Within PBEsol, LaLuAl₂O₆ (Imm2) is found to have a calculated band gap of 4.38 eV.
NiIn2SnO6 (P-6m2) (+1.2% biaxial strain in the (0001) plane) was studied in LDA+U, where its calculated band gap equals 0.00 eV.
Within r2SCAN, η-Fe₅Si₃ (-3.6% isotropic strain within the (0001) plane) is found to have a calculated band gap of 0.00 eV. When unstrained Fe5Si3 (P63/mcm) is measured, the band gap is 0 eV (metallic, no gap).
ordered Ta₀.₅Nb₀.₅N (Pc) was studied in WC, where its calculated band gap equals 0.48 eV.
Within HSE03, nitratine (NaNO₃) (R-3c) (-3% (0001) biaxial strain, out-of-plane dimension fixed) is found to have a calculated band gap of 4.67 eV.
A 2D form of GeBiSbTe₄ was studied in r2SCAN, where its calculated band gap equals 0.57 eV.
Within rev-vdW-DF2, AlB₃N₂P₂ (P3m1) (remark: doubtful: the gap is so narrow that the bands may be crossed or inverted) is found to have a calculated band gap of 0.09 eV.
Sn4Ge4Te9S3 (P1) (-1.5% uniaxial strain along [100]) was studied in GLLB-SC, where its calculated band gap equals 0.65 eV.
Within GLLB-SC, a 2D form of GeS (biaxial strain ε∥ = +1%) is found to have a calculated band gap of 2.50 eV.
Within r2SCANh, beta-CuCl (uniaxial [1-100] strain of +0.8%) is found to have a calculated band gap of 1.86 eV. As measured, unstrained CuCl (phase not stated) has a band gap of 3.4 eV (4.2 K, direct).
Mn₂NiAuBi₂ (R3m) was studied in PBE, where its calculated band gap equals 0.00 eV.
Na₃SbSeS₃ (R3m) (-1.5% isotropic strain within the (0001) plane) was studied in r2SCAN, where its calculated band gap equals 2.14 eV.
ordered Hf₀.₅Zr₀.₅C (R-3m) (under +4.5% shear between [1-100] and [0001]) was studied in revPBE, where its calculated band gap equals 0.00 eV.
Within PBE, LiPtCd₂ (Fm-3m) (lattice parameters set to LiPtIn₂ values) is found to have a calculated band gap of 0.00 eV.
Within PBE+D3(BJ)+SOC, Ga₃P₂As (P3m1) (at 4 GPa) is found to have a calculated band gap of 1.20 eV.
LaAsTe (Pnma) was studied in HSE06@PBE, where its calculated band gap equals 0.44 eV.
Within HSE06@PBE, Ba₈NBi₄F (C2/m) (remark: doubtful: the step to a band edge, which was taken from another method's bands, may not hold here) is found to have a calculated band gap of 1.04 eV.
GeSe (P6₃mc) was studied in LDA, where its calculated band gap equals 0.52 eV. When GeSe (Pnma) is measured, the band gap is 1.2 eV (optical).
Cu₂InScO₄ (P2/m) was studied in PBEsol, where its calculated band gap equals 1.37 eV.
Within WC, zinc-blende BeS is found to have a calculated band gap of 2.97 eV. When it is measured, the band gap is 5.5 eV.
Within GW (G₀W₀@PBE), Al₂O₃ (R3m) (-3% isotropic strain within the (0001) plane) is found to have a calculated band gap of 7.00 eV. Measurements on unstrained Al2O3 (hR10, R-3c) find a band gap of 8.7 eV (ceramic, >99% purity).
Within r2SCAN, TiLi (P4/nmm) is found to have a calculated band gap of 0.00 eV.
Within B3LYP, ScAlIn₂O₆ (R3) (+1.2% isotropic strain within the (10-10) plane) is found to have a calculated band gap of 4.47 eV.
Within PW91, Cd₃BiNAs₂ (P-6m2) is found to have a calculated band gap of 0.00 eV.
Within TPSS, ordered HgS₀.₈Se₀.₂ (Imm2) is found to have a calculated band gap of 0.00 eV.
HgGa₂Te₄ (I-4) was studied in PBE, where its calculated band gap equals 0.67 eV.
cubic perovskite KMnF3 (Pm-3m) was studied in PBE (remark: not the ground state), where its calculated band gap equals 1.25 eV.
rock-salt InSe (Fm-3m) was studied in PBEsol, where its calculated band gap equals 0.00 eV. Experiment gives InSe (phase not stated) a band gap of 1.25 eV.
Within GLLB-SC, chalcopyrite MgSiP₂ (I-42d) is found to have a calculated band gap of 2.53 eV. In experiments on MgSiP2 (I-42d), the band gap is 2.03 eV (chalcopyrite, 298 K, pseudodirect, E perpendicular to c, photoconductivity).
Pd2Cu3 (P4/mmm) (+3.38% shear strain between [110] and [001]) was studied in PBE, where its calculated band gap equals 0.00 eV.
Within r2SCAN, H₂HgSnO₄ (Pmc2₁) (+2% isotropic strain within the (001) plane) (remark: doubtful) is found to have a calculated band gap of 0.62 eV.
Within GFN1-xTB (tight binding), W₃SnSSe₇ (P3m1) (-2.4% isotropic strain within the (0001) plane) (remark: doubtful: it relaxed to a cell whose proportions differ from the given one's by over 8%) is found to have a calculated band gap of 0.00 eV.